First-principles data

ordered Cd₀.₇₅Zn₀.₂₅S₀.₁₂₅Se₀.₈₇₅ [P3m1] | DFT-HSE06 | calculated width of the largest electronic gap close to E_F: 1.623 eV | calculated HOMO-LUMO energy gap ΔE_HL: 1.623 eV
tetragonal F₃KMn [I4/mcm] | DFT-HSE06 | calculated width of the largest electronic gap close to E_F: 5.190 eV | calculated HOMO-LUMO energy gap ΔE_HL: 5.190 eV | largest local magnetic moment (spin contribution): 4.618 μ_B [expt.: F3KMn (Pnma): ordered moment 4.8 μB (for Mn, give or take 0.2, at 10 K, by neutron diffraction, on a powder)]
monoclinic AlNbO₄, Se(O) (site 1 of 4), 1 in 32 | WC | calculated width of the largest electronic gap close to E_F: 2.456 eV | calculated HOMO-LUMO energy gap ΔE_HL: 2.456 eV
Hg₆SeTe₅ [P2], I(Te) (site 1 of 3), 1 in 10 | DFT-HSE06 | calculated width of the largest electronic gap close to E_F: 0.533 eV | calculated HOMO-LUMO energy gap ΔE_HL: 0.000 eV
Ti5Pt5Ge3Si2 [R3m] | DFT-HSE06 | calculated width of the largest electronic gap close to E_F: 1.661 eV | calculated HOMO-LUMO energy gap ΔE_HL: 1.661 eV
AgTe₂Tl₃ [P2₁/c], Hg(Tl) (12-fold site), 1 in 12 | DFT-HSE06 | calculated width of the largest electronic gap close to E_F: 0.826 eV | calculated HOMO-LUMO energy gap ΔE_HL: 0.000 eV
Cd5Zn2STe6 [P1] | DD-RSH-CAM | calculated width of the largest electronic gap close to E_F: 1.676 eV | calculated HOMO-LUMO energy gap ΔE_HL: 1.676 eV
Y5ScN6 [C2/m] | r2SCAN+D3(BJ)-ATM | calculated width of the largest electronic gap close to E_F: 0.526 eV | calculated HOMO-LUMO energy gap ΔE_HL: 0.526 eV
ordered MoS₀.₅Se₁.₂₅Te₀.₂₅ [Pm] | rVV10 | calculated width of the largest electronic gap close to E_F: 0.610 eV | calculated HOMO-LUMO energy gap ΔE_HL: 0.610 eV
HLaO [F4̄3m], F(O), 1 in 8 | mBJ | calculated width of the largest electronic gap close to E_F: 4.597 eV | calculated HOMO-LUMO energy gap ΔE_HL: 0.000 eV
Al₂Ga₃N₂P₃ [Cm] | DFT-HSE06 | calculated width of the largest electronic gap close to E_F: 0.920 eV | calculated HOMO-LUMO energy gap ΔE_HL: 0.920 eV
C₄N₃Na [P1̄], B(C) (site 2 of 4), 3.12% B | GW (G0W0 from r2SCAN) | calculated width of the largest electronic gap close to E_F: 4.160 eV | calculated HOMO-LUMO energy gap ΔE_HL: 2.679 eV